DFT results

[SOGGA] rhombohedral InB4N2P3 [R3m]: calculated band gap = 0.00 eV
[HSE] monoclinic CoU2S5 [C2/c]: net moment = 0.62 μB per atom
[PET-OMAD-S (machine-learned potential)] tetragonal PbZn2Au [P4/mmm]: volume = 19.1 Å³ per atom
[r2SCAN+SOC] tetragonal Ir3MoTa4 [I4/mmm], lattice parameters set to Zr4MoIr3 values (remark: doubtful: a control may not isolate what it is meant to, or may not be quite as described): density of states within about 0.2 eV of the Fermi level = 1.040 states/eV per atom
[r²SCAN] orthorhombic Zn5Ag [Cmmm], -2.25% axial strain in the [010] direction: density of states within about 0.2 eV of the Fermi level = 0.291 states/eV per atom, energy relative to the unstrained cell = 2.169 meV/atom, uniaxial stress, positive in tension = -1.434 GPa
[r²SCAN] cubic GaIr3 [Fm-3m]: density of states within about 0.2 eV of the Fermi level = 0.897 states/eV per atom, mean Fermi velocity = 2.423 10⁵ m/s, spin polarisation near the Fermi level = -16.29 %, largest spin moment on one atom = 0.671 μB
[PET-OMat-S (machine-learned potential)] Ag2PtI3Br [Amm2], on the lattice of K2PtI3Br (remark: without LO-TO splitting): top optical phonon = 221 cm⁻¹
[GW (G0W0@r2SCAN)] trigonal CrW2Se4Te2 [P3m1]: calculated smallest direct gap = 0.901 eV
[LDA] rhombohedral P2Te2S [R-3m]: calculated smallest direct gap = 0.668 eV
[GGA-PBEsol] tetragonal AlW2V3 [P4/mmm]: volume = 14.2 Å³ per atom
[SCAN] tetragonal Ba2SeH2 [I4/mmm]: mean electron mass = 0.48 electron masses
[LDA+SOC] tetragonal CuPt4Ir3 [P4/mmm], lattice parameters set to Co3Pt4Cu values: calculated band gap = 0.00 eV
[r²SCAN] Mg2SnO4 [C2/m], +1.5% uniaxial strain along [100], other dimensions held: hole mass (harmonic mean over directions) = 2.203 m_e, energy relative to the unstrained cell = 1.387 meV/atom, uniaxial stress, positive in tension = 3.088 GPa
[GGA-PBEsol] tetragonal CuSrOF [P4/nmm]: calculated band gap = 0.00 eV
[r2SCAN+rVV10] RuFeP4 [P2/m], +1% biaxial strain in the (001) plane: hole mass (harmonic mean over directions) = 0.668 m_e, energy relative to the unstrained cell = 3.942 meV/atom, mean in-plane stress, positive in tension = 4.665 GPa
[r²SCAN] orthorhombic Ga2SbPAs2 [Imm2]: density = 4.816 g/cm³, mean distance to the nearest neighbour = 2.473 Å, lattice constant a = 3.997 Å, lattice constant b = 12.99 Å, lattice constant c = 5.869 Å, mean distance from the Sb site to its 4 nearest neighbours = 2.796 Å
[r²SCAN] tetragonal AlLuZnSe4 [I-4]: volume = 27.4 Å³ per atom
[DD-r2SCANH] monoclinic C3BrN [P2_1/m], under 3 GPa: calculated band gap = 5.21 eV
[LDA] orthorhombic AlSc3YN5 [Imm2]: calculated band gap = 0.17 eV
[PBEsol+DMFT] cubic cesium manganese iodide [Pm-3m]: largest lasting moment of a d shell in the paramagnet = 4.862 μB, largest instantaneous moment of a d shell = 4.876 μB
[PET-MAD-S 1.6+D3(BJ) (machine-learned potential)] triclinic C6H5IN2 [P-1]: bulk modulus = 12 GPa
[rev-vdW-DF2] tetragonal divanadium phosphide [I4/mcm] (remark: doubtful: it includes the strain energy of another functional's geometry): energy of formation = -0.66 eV per atom
[r²SCAN] orthorhombic Ni5PtFe2 [Cmmm]: net moment = 1.30 μB per atom
[GGA-PBEsol] trigonal sodium hexafluorochromate(III) [P-31c]: bulk modulus = 39 GPa
[GGA-PBEsol] rhombohedral LaKSSe [R3m]: elastic constant C13 = 22.19 GPa, elastic constant C33 = 52.14 GPa, elastic constant C44 = 21.38 GPa, Poisson's ratio (Hill average) = 0.253, longitudinal speed of sound in a polycrystal = 4.073 km/s, transverse speed of sound in a polycrystal = 2.342 km/s
[r²SCAN] orthorhombic lithium ozonide [Imm2]: volume = 9.2 Å³ per atom [measured: volume = 9.78 Å³/atom (diffraction)]
[PET-OMAD-S (machine-learned potential)] hexagonal TaTi5 [P-62m]: energy of formation = 0.03 eV per atom
[r²SCAN] ZrPd [P4/nmm], on the lattice of NbPd: mean distance to the nearest neighbour = 2.689 Å, mean distance from the Zr site to its 14 nearest neighbours = 3.002 Å
[GGA-PBEsol] monoclinic Co2Ni2Ru3 [C2/m]: density = 10.88 g/cm³, mean distance to the nearest neighbour = 2.484 Å, lattice constant a = 10.95 Å, lattice constant b = 2.572 Å, lattice constant c = 6.288 Å, β of the conventional cell = 111.9 °
[r2SCAN+D3(BJ)] rhombohedral CdPd6 [R-3]: density of states within about 0.2 eV of the Fermi level = 0.962 states/eV per atom
[r²SCAN] orthorhombic Mn5Au6 [Immm] (remark: not the ground state): density of states within about 0.4 eV of the Fermi level = 0.434 states/eV per atom, spin polarisation near the Fermi level = -34.22 %, largest spin moment on one atom = 4.177 μB
[PET-OMAD-S (machine-learned potential)] monoclinic Ga2TlAg3Se6 [C2/m]: shear modulus (Hill average) = 25.05 GPa, Young's modulus (Hill average) = 66.88 GPa, Poisson's ratio (Hill average) = 0.335, longitudinal speed of sound in a polycrystal = 3.634 km/s, transverse speed of sound in a polycrystal = 1.810 km/s, elastic Debye temperature = 220.4 K